## SrTh2B2O8 in R-3m
r2SCAN+rVV10 results
formation energy: -3.38 eV per atom

## monoclinic TlRh$_5$S$_8$ in C2/m, temperature: 600, bands: hse06, carriers: holes, doping: 19
strained cells' stresses (r2SCAN) results
longitudinal modulus C$_L$ as entered in AMSET: 124 GPa

## tetragonal CuGaGe$_2$P$_4$ in I$\bar{4}$, temperature: 300
Boltzmann equation in PBEsol results
PBEsol-BTE ⟨κ$_{lat}$⟩ at 300 K: 51.69 W/(m K)
lattice thermal conductivity along the least conductive direction at 300 K (BTE, PBEsol): 48.28 W/(m K)
max/min anisotropy ratio of κ$_{lat}$ at 300 K from Boltzmann transport calculations using the PBEsol functional: 1.11
PBEsol-BTE average phonon linewidth normalized by frequency at 300 K: 0.44 %
ratio of off-diagonal to total phonon thermal conductivity at 300 K in a PBEsol BTE calculation: 0.24 %

## InWO4 in Pmn21, no spin
r²SCAN results
formation energy: -2.03 eV per atom

## cubic RuC in F$\bar{4}$3m
r2SCAN+rVV10 results
formation energy: 0.38 eV per atom

## MgAl10O16 in R3m
Boltzmann equation in r2SCAN results
ratio of coherence conductivity κ$_c$ to total lattice thermal conductivity κ$_L$ at 300 K (BTE with the r2SCAN functional): 6.02 %
highest-to-lowest directional ratio of lattice thermal conductivity κ$_l$ at 300 K obtained by solving the BTE with r2SCAN force constants: 1.03
lattice thermal conductivity along the least conductive direction at 300 K (BTE, r2SCAN): 25.18 W/(m K)
average phonon linewidth-to-frequency ratio at 300 K from the Boltzmann transport equation with r2SCAN: 0.81 %
r2SCAN direction-averaged lattice thermal conductivity κ$_L$ at 300 K: 25.8 W/(m K)

## cubic Sc$_8$O$_7$ in Fm$\bar{3}$m, spin-orbit: if heavy
isotropic Eliashberg theory in r2SCAN results
superconducting transition temperature from isotropic Eliashberg theory: 31.3 K

## orthorhombic HgSe in Pnma
r2SCAN+rVV10 results
formation energy: -0.21 eV per atom
lab value: HgSe (F-43m): formation enthalpy -46 kJ/mol, or -0.24 eV/atom (298 K, thermochemical tables)

## Ca4TlPb3 in P4/mmm
r²SCAN results
rigidity modulus: 9 GPa
modulus of elasticity: 25 GPa

## KCoO2 in P4/nmm
r2SCAN+U+rVV10 results
remark: the magnetic order is undecided
largest site-resolved magnetic moment: 2.68 Bohr magnetons
μ_0M_s: 0.00 T

## tetragonal La$_3$YSi$_8$ in P$\bar{4}$m2, spin-orbit: if heavy
linear response in r2SCAN results
dimensionless e-ph coupling constant: 0.57

## triclinic MnAlNbO$_5$ in P$\bar{1}$
r2SCAN+U results
formation energy: -2.86 eV per atom

## orthorhombic Cs$_3$Ti$_2$S$_2$Br$_7$ in Cmcm
r2SCAN with independent particles and HSE06's gap, at 589 nm results
double refraction at 589 nm (if that is longer than the direct-gap wavelength): 0.423
real part of the refractive index at 589 nm (provided the direct gap exceeds the photon energy): 2.30

## rhombohedral Li$_6$SrBi$_2$Te in R3m, temperature: 600, bands: hse06, carriers: electrons, doping: 19
strained cells' levels (r2SCAN, without spin-orbit coupling) results
electron deformation potential: 1.6 eV

## cubic LiMg$_4$Cu$_4$Ge$_4$ in P$\bar{4}$3m
GGA-PBEsol results
net spin moment: 0.00 μB/atom

## cubic Si$_{27}$As$_4$(111) slab in I$\bar{4}$3m
r²SCAN results
remark: may be polar
surface energy γ: 1.52 J/m²